EuGa2Se4 (space group Fddd) / r2SCAN+rVV10 / lattice constant a 12.751 Å / lattice constant b 21.216 Å / lattice constant c 21.424 Å [experiment: a = 12.736, b = 21.336, c = 21.579 Å (diffraction, on the paper's own axes)]
orthorhombic lead dibromide / revPBE+D3 / lattice constant a 7.959 Å / lattice constant b 4.756 Å / lattice constant c 9.563 Å [experiment: a = 8.059, b = 4.732, c = 9.54 Å (diffraction, on the paper's own axes)]
NbAu$_2$ (space group P6/mmm, hexagonal) / RPBE / lattice constant a 4.722 Å / lattice constant c 2.781 Å [experiment: a = 4.61, c = 2.72 Å (diffraction)]
alpha-SrSiO3 (space group C2/c) / PBE+D3 / lattice constant a 12.340 Å / lattice constant b 7.149 Å / lattice constant c 10.925 Å / cell angle β 111.54 degrees [experiment: a = 12.305, b = 7.129, c = 10.861 Å (single crystal, single-crystal diffraction, on the paper's own axes)]
perovskite holmium orthocobaltite / BLYP / lattice constant a 5.555 Å / lattice constant b 7.460 Å / lattice constant c 5.201 Å [experiment: a = 5.416, b = 7.375, c = 5.144 Å (diffraction, on the paper's own axes)]
cadmium ferrite (CdFe$_2$O$_4$) / r²SCAN / lattice constant a 8.713 Å [experiment: a = 8.657 Å (cubic spinel, ceramic, 298 K, XRD)]
SrMg$_3$SiN$_4$ (space group I4$_1$/a, tetragonal) / r2SCAN+rVV10 / lattice constant a 11.493 Å / lattice constant c 13.519 Å [experiment: a = 11.495, c = 13.512 Å (293 K, diffraction)]
chalcopyrite AgInSe2 (space group I-42d) / r2SCAN0 / lattice constant a 6.145 Å / lattice constant c 11.788 Å [experiment: a = 6.102, c = 11.69 Å (chalcopyrite, 298 K)]